Simulation summary

formula & symmetry & case & theory & theoretical bandgap energy [eV] & lab value \\
\hline
CsCu2F3 & Immm & - & GW (G0W0@r²SCAN) & 1.99 & - \\
hafnia & Pmn2$_{1}$, orthorhombic & - & WC & 3.75 & HfO2 (phase not stated): band gap 6.0 eV (gate dielectric) \\
AlSCl & P3m1, trigonal & - & LDA & 3.54 & - \\
W$_{2}$InGaO$_{8}$ & Imm2, orthorhombic & at 1.5 GPa & WC & 0.00 & - \\
SnPb$_{3}$Ge$_{4}$Si$_{4}$ & P1, triclinic & - & vdW-DF2 & 0.00 & - \\
InGa3N4 & Pm & - & revPBE0 & 2.95 & In0.25Ga0.75N (alloy, wurtzite, P63mc): band gap 2.71 eV (film, spectroscopic ellipsometry) \\
HfIrCu & Cmcm, orthorhombic & -0.75% (010) biaxial strain & HSE06 & 0.00 & - \\
V$_{2}$TaIr & P4$_{2}$/mmc, tetragonal & - & r²SCAN & 0.00 & - \\
AuIn3As2Te2 & P-4m2 & at 4 GPa & PBEsol & 0.00 & - \\
BeZnTe$_{2}$ & Pmn2$_{1}$, orthorhombic & [001] axis strained by +2.4%, remaining dimensions unchanged & PBEsol & 1.89 & - \\
wolframite-type MgWO4 & P2/c & - & LDA & 3.22 & band gap 4.06 eV (wolframite, monoclinic) \\
CrCuTe$_{4}$ & P2/m, monoclinic & -1.5% (100) biaxial strain & r²SCAN+rVV10 & 0.00 & - \\
BaAlIn$_{3}$ & I4mm, tetragonal & constrained to the BaMgIn$_{3}$ lattice & HSE06 & 0.00 & - \\
LuCuOS & R$\bar{3}$m, rhombohedral & - & DD-RSH-CAM & 3.29 & - \\
InGaN2 & R3m & +1% biaxial strain in the (0001) plane & HLE17 & 0.61 & In0.5Ga0.5N (alloy, wurtzite, P63mc): band gap 1.75 eV (film, 295 K, optical absorption) \\
MgCdZn$_{2}$S$_{4}$ & P$\bar{4}$2m, tetragonal & - & DD-r²SCANH & 3.81 & - \\
alpha-silver gallium oxide & - & [1$\bar{1}$00]–[11$\bar{2}$0] shear strain: +4.5% & GW (G0W0@PBEsol) & 1.63 & unstrained AgGaO2 (α, delafossite, R-3m): band gap 2.38 eV \\
OsOBr$_{2}$ & Immm, orthorhombic & constrained to the OsOCl$_{2}$ lattice & HSE06+D3(BJ) & 0.00 & - \\
MgZnO$_{2}$ & Pmmn, orthorhombic & -0.75% (100) biaxial strain & rMGGAC & 3.31 & Mg0.5Zn0.5O (alloy): band gap 4.5 eV (film, metastable solid solution) \\
RbInS$_{2}$ & R$\bar{3}$m, rhombohedral & - & AM05 & 1.82 & - \\
InGa3Sb3As & P3m1 & - & r²SCAN & 0.00 & - \\
Cd$_{4}$TeSe$_{3}$ & P$\bar{4}$3m, cubic & - & OFR2 & 0.69 & - \\
TaFe$_{2}$Al & Fm$\bar{3}$m, cubic & constrained to the VFe$_{2}$Al lattice & HSE06 & 1.52 & - \\
TaFeCoSi & F$\bar{4}$3m, cubic & - & HSE06 & 0.00 & - \\